Simulation summary

Crystal  Space group  Theory  Result  experiment
VOCl  Pmmn  revPBE+D3  lattice parameter a 3.268 Å; b-axis lattice constant 3.725 Å; c-axis length 7.766 Å  a = 3.77, b = 3.297, c = 7.907 Å (orthorhombic Pmmn, paramagnetic, 150 K, neutron powder diffraction, on the paper's own axes)
D8m pentavanadium trisilicide  -  vdW-DF-cx  lattice parameter a 9.335 Å; c-axis length 4.689 Å  a = 9.431, c = 4.756 Å (tetragonal)